{"compound": "tetragonal MgVGe", "space_group": "P4/nmm", "system": "(100) face, 9.5 Å thick layer", "method": "PBEsol", "mean NN distance [angstrom]": 2.568, "geometric slab thickness excluding atomic radii [angstrom]": 7.745, "separation of the closest pair of atoms [angstrom]": 2.457}
{"compound": "palmierite-type Ba3Nb2O8", "system": "Si_O (2-fold site), sublattice concentration 1/32", "method": "r2SCAN", "total magnetic moment per cell [μB]": 2}
{"compound": "cubic NbRuNiAl", "space_group": "F-43m", "method": "HSE06", "computed band-gap energy [eV]": 0.00}
{"compound": "triclinic La6Pd9Au3Si2Sb10", "space_group": "P1", "system": "middle impurity pair", "method": "r2SCAN", "d_min(Si–Si) [angstrom]": 4.253}
{"compound": "tetragonal Zr2Ir", "space_group": "I4/mcm", "method": "r2SCAN", "cell parameter a [angstrom]": 6.504, "unit-cell edge length c [angstrom]": 5.787, "crystal density [g cm⁻³]": 10.17, "mean NN distance [angstrom]": 2.805, "separation of the closest pair of atoms [angstrom]": 2.805, "expt.": "a = 6.51, c = 5.62 Å (C16)"}
{"compound": "monoclinic LiTlCl4", "space_group": "C2/m", "system": "nanosheet, 1-layer slab", "method": "r2SCAN+D3(BJ)", "formation energy per atom [eV atom⁻¹]": -1.28}
{"compound": "infinite-layer CaCuO2", "system": "Bi_Ca, sublattice concentration 1/8", "method": "PBEsol+DMFT", "largest screened d-shell local moment in the paramagnetic phase [μB]": 0.139, "maximum short-time (τ = 0) d-shell moment [μB]": 0.724}
{"compound": "monoclinic Sn2GeSi2", "space_group": "C2/m", "system": "(001) face, 11.5 Å thick hydrogen-passivated film", "method": "PBEsol", "remark": "doubtful: the cell's symmetry or starting geometry may have kept it from a lower structure", "E_surf with the bulk solid and H2 molecules as reference states [J m⁻²]": 0.662}
{"compound": "monoclinic HfTiGe2O8", "space_group": "Cm", "system": "neutral V_Ge (site 1 of 2), supercell size: 36 atoms", "method": "PBEsol", "remark": "doubtful", "computed max. energy gap near E_F [eV]": 2.230}
{"compound": "orthorhombic Rh2Pt", "space_group": "Pnma", "system": "(100) face, 10.8 Å thick layer", "method": "r2SCAN", "density of states N(E) averaged over approximately E_F ± 0.2 eV [states/eV per atom]": 1.648}
{"compound": "monoclinic K2N2Cl", "space_group": "C2/m", "system": "(010) face, 8.4 Å thick layer", "method": "r2SCAN", "computed band-gap energy [eV]": 0.00}
{"compound": "hexagonal ScNi2Al3", "space_group": "P6_3/mmc", "system": "neutral V_Al (4-fold site), 48-site supercell, all Δμ = 0 relative to the elemental phases", "method": "r2SCAN+rVV10", "E_form [eV]": 1.90}
{"compound": "Lu3Te2SeH3", "space_group": "R32", "method": "WC", "direction-averaged hole mass m_h (harmonic mean) [m_e]": 0.167}
{"compound": "Hf2ZrTiAsS7", "space_group": "P1", "system": "middle pair", "method": "TM", "remark": "doubtful: it includes the strain energy of another functional's geometry", "E_int of the pair (< 0 for attraction) [eV]": -0.144}
{"compound": "ZnAl2O4 spinel", "space_group": "Fd-3m", "system": "Ca substituting for Zn, 1 in 8", "method": "MACE-MPA-0 (machine-learned potential)", "energy of substitution [eV]": -2.26}
{"compound": "V6CuP", "space_group": "P3", "method": "PBEsol", "formation energy per atom [eV atom⁻¹]": -0.33}
{"compound": "monoclinic Co4Pt3Mn2", "space_group": "C2/m", "method": "PBEsol+DMFT", "largest screened d-shell local moment in the paramagnetic phase [μB]": 3.360, "maximum short-time (τ = 0) d-shell moment [μB]": 3.578}
{"compound": "V2AgGa", "space_group": "P21/m", "method": "r2SCAN", "mean atomic volume [Å³ per atom]": 14.7}
{"compound": "rhombohedral Hf2Mn3Fe", "space_group": "R-3m", "method": "r2SCAN", "degree of spin polarisation around E_F [%]": 24.94, "maximum local spin moment [μB]": 2.003}
{"compound": "tetragonal CdZn3Se4", "space_group": "P-4m2", "system": "S_Se (next to 4 Zn), sublattice concentration 1/16", "method": "GW (G0W0@HSE06)", "computed max. energy gap near E_F [eV]": 2.371, "computed electronic gap between occupied and empty levels [eV]": 2.371, "expt.": "CdZn3Se4 (alloy, F-43m): band gap = 2.46 eV (film, 15 K, photoluminescence)"}
{"compound": "rhombohedral Hf3Ti2C2N3", "space_group": "R-3m", "system": "neutral Ti_Hf (next to 6 C), 40-site supercell, all Δμ = 0 relative to the elemental phases", "method": "r2SCAN", "E_form [eV]": 0.18}
{"compound": "tetragonal YSc2Al", "space_group": "P4mm", "system": "(110) face, 7.0 Å thick layer", "method": "LDA", "remark": "doubtful: it includes the strain energy of another functional's geometry", "specific surface energy [J m⁻²]": 1.34}
{"compound": "tetragonal Ti3RuCoCu", "space_group": "P4mm", "system": "W_Ti (next to 4 Co, 4 Ru and 6 Ti), sublattice concentration 1/12", "method": "PET-OMat-S (machine-learned potential)", "energy of substitution [eV]": 1.52}
{"compound": "orthorhombic NaC", "space_group": "Immm", "system": "Ba_Na, sublattice concentration 1/16", "method": "PBEsol", "energy of substitution [eV]": 0.64}
{"compound": "infinite-layer SrCuO2", "space_group": "P4/mmm", "system": "Si_Cu, sublattice concentration 1/8", "method": "PBEsol", "energy of substitution [eV]": -4.99}
{"compound": "tetragonal TaPd6Te", "space_group": "P4/mmm", "system": "neutral V_Pd (next to 8 Pd, 2 Ta and 2 Te), supercell size: 32 atoms", "method": "r2SCAN-L", "density of states N(E) averaged over approximately E_F ± 0.4 eV [states/eV per atom]": 0.507}
{"compound": "tetragonal MnAg3Se4", "space_group": "I-42m", "system": "(100) face, 14.6 Å thick layer", "method": "r2SCAN+rVV10", "remark": "doubtful: it includes the strain energy of another functional's geometry", "specific surface energy [J m⁻²]": 0.34}
{"compound": "orthorhombic K2PdS2", "space_group": "Pbam", "system": "(100) face, 13.6 Å thick layer", "method": "PET-OMAD-S (machine-learned potential)", "specific surface energy [J m⁻²]": 0.52}
{"compound": "orthorhombic ScZr2Co", "space_group": "Pnma", "system": "(110) face, 7.6 Å thick layer", "method": "vdW-DF3-opt2", "WF [eV]": 4.00}
{"compound": "trigonal PdAuSb2", "space_group": "P-3m1", "system": "(10-10) face, 3.7 Å thick layer", "method": "WC", "density of states N(E) averaged over approximately E_F ± 0.2 eV [states/eV per atom]": 0.251}
{"compound": "tetragonal Sr2MgRhO6", "space_group": "I4/m", "system": "(100) face, 5.5 Å thick layer", "method": "PBEsol", "remark": "not the ground state", "WF [eV]": 5.43}
{"compound": "hexagonal NbW4CrN6", "space_group": "P-6m2", "system": "neutral V_N (next to 6 W), supercell size: 48 atoms", "method": "PBEsol", "remark": "not the ground state; doubtful: the cells may be in different spin or electronic states, so their differences needn't come from the stated change", "density of states N(E) averaged over approximately E_F ± 0.4 eV [states/eV per atom]": 0.497, "degree of spin polarisation around E_F [%]": 10.12, "total magnetic moment per cell [μB]": 2.983, "maximum local spin moment [μB]": 1.671}